{"compound": "CdS", "space_group": "P63/mmc", "system": "(11-20) surface, 11.5 Å film", "method": "LDA", "electron affinity [eV]": 5.37, "observed": "CdS (P63mc): electron affinity 4.8 eV (single crystal, photoemission)"}
{"compound": "AlGaO3(0001)", "space_group": "R-3", "system": "13.3 Å thick", "method": "PBEsol", "electron affinity [eV]": 2.90}
{"compound": "4H-SiC(10-10)", "space_group": "P63mc", "system": "H-terminated 8.0 Å slab", "method": "PBEsol", "electron affinity [eV]": 2.17}
{"compound": "InAlN2(110)", "space_group": "I-42d", "system": "5.0 Å thick", "method": "PBEsol", "electron affinity [eV]": 4.36}